First-principles data

## monoclinic MgVF6 [C2/m, #12], +2% biaxial strain in the (100) plane, other dimensions held
GGA-PBEsol results
magnetic moment: 0.12 μB/atom

## triclinic C7H5Br2NO2 [P-1, #2]
r2SCAN+rVV10 results
hole mass (harmonic mean over directions): 2.601 m_e

## Li4Si2S5O [Cm]
GGA-PBEsol results
volume: 17.1 Å³/atom

## rhombohedral AuVF6 [R-3, #148], +3% uniaxial strain along [0001], other dimensions held
GW (G0W0 from PBEsol) results
calculated band gap: 2.58 eV

## rhombohedral ZrSeHBr [R3m, #160]
rev-vdW-DF2 results
volume: 19.0 Å³/atom

## orthorhombic Cs2Ag2HfSe4 [C222, #21]
LDA results
remark: doubtful: it includes the strain energy of another functional's geometry
formation energy: -0.97 eV/atom

## monoclinic MgLaAu2Zn2 [C2/m, #12]
mBEEF results
formation energy: -0.69 eV/atom

## orthorhombic Sr2AuZn3 [Imm2, #44]
GGA-PBEsol results
calculated band gap: 0.00 eV

## Ca2NCl [R-3m], +3% shear strain between [1-100] and [11-20]
GGA-PBEsol results
static dielectric constant: 13.5

## orthorhombic Co2Ni2Cu3 [Imm2, #44]
GGA-PBEsol results
longest distance from Ni to its first shell of neighbours: 2.505 Å

## orthorhombic CaCuO2 [Cmmm, #65], -1.5% biaxial strain in the (010) plane
r²SCAN results
density of states within about 0.2 eV of the Fermi level: 0.272 states/eV per atom
energy relative to the unstrained cell: 4.872 meV/atom
mean in-plane stress, positive in tension: -4.588 GPa

## orthorhombic GaAl2N3 [Imm2, #44]
MS2 results
remark: doubtful
hole mass (harmonic mean over directions): 0.648 m_e

## stannite CCdTS
r2SCANh results
volume: 21.2 Å³/atom

## orthorhombic Co4AgCu [Amm2, #38]
r2SCAN+rVV10 results
magnetic moment: 1.27 μB/atom

## tetragonal RuPt3 [P4/nmm, #129]
BEEF-vdW results
density of states within about 0.2 eV of the Fermi level: 1.391 states/eV per atom

## monoclinic barium bismuthate [C2/m, #12]
HSE results
formation energy: -1.84 eV/atom

## hexagonal ZrSiC2 [P63mc, #186]
PET-OMat-S (machine-learned potential) results
shear modulus (Hill average): 52.95 GPa
Young's modulus (Hill average): 142.4 GPa
elastic constant C11: 249.1 GPa
elastic constant C12: 97.74 GPa
elastic constant C13: 90.38 GPa
elastic constant C33: 325.9 GPa

## monoclinic C2H4N2O2 [P21/c, #14], at 6 GPa
r2SCAN+D3(BJ) results
remark: doubtful
hole mass (harmonic mean over directions): 2.412 m_e

## Mg3Nb6O11 [P-3m1], +0.75% biaxial strain in the (10-10) plane
HSE results
volume: 11.8 Å³/atom
measured: unstrained Mg3Nb6O11 (P-3m1): volume = 11.80 Å³/atom (diffraction)

## cubic Fe7Ge [Fm-3m, #225], on the lattice of Ni7Ge
SCAN+rVV10 results
magnetic moment: 2.21 μB/atom

## KSbF6 [Fm-3m], +1.5% uniaxial strain along [001]
GW (G0W0 from PBE) results
calculated band gap: 10.45 eV

## C8H8BrNO2 [P21], +4.5% shear strain between [100] and [010]
PET-OMat-S+D3(BJ) (machine-learned potential) results
energy relative to the unstrained cell: 0.320 meV/atom
shear stress: 0.287 GPa

## tetragonal Pb2ZnSeTe2 [I4/mmm, #139]
OFR2 results
remark: doubtful: it includes the strain energy of another functional's geometry
formation energy: -0.34 eV/atom

## Bi2S3 [P-421c]
r²SCAN results
median energy of the optical transitions: 3.950 eV

## monoclinic AuInSn [C2/m, #12]
LDA results
remark: doubtful: it includes the strain energy of another functional's geometry
formation energy: -0.16 eV/atom

## Ge3TeSeS4, nanosheet, on the lattice of Sn3TeSeS4
GGA-PBEsol results
remark: doubtful
electron effective mass: 0.32 m_e

## Pt4Mn3Fe [I4/mmm]
r2SCAN-L results
remark: not the ground state
density of states within about 0.2 eV of the Fermi level: 0.574 states/eV per atom
spin polarisation near the Fermi level: -16.17 %
largest spin moment on one atom: 3.812 μB

## cubic LaLuO3 (lanthanum lutetium oxide) [Pm-3m, #221]
PBEsol+D3(BJ) results
volume: 14.5 Å³/atom

## CdI2-type silicon disulfide [P-3m1, #164]
r2SCAN-L results
electron effective mass: 0.41 m_e

## K2TeCl4I2 [I4/mmm]
PET-OMat-S (machine-learned potential) results
formation energy: -1.23 eV/atom

## AuCu2Sn3 [P63/mmc]
MS1 results
density of states within about 0.4 eV of the Fermi level: 0.321 states/eV per atom

## cubic HfAgZn2 [Fm-3m, #225]
GGA-PBEsol results
lowest optical phonon at the zone centre (negative if imaginary): 114.8 cm⁻¹
reflectance at 589 nm: 48.41 %
refractive index at 589 nm: 2.840
extinction coefficient at 589 nm: 2.697
refractive index at 193 nm: 1.679
extinction coefficient at 193 nm: 2.329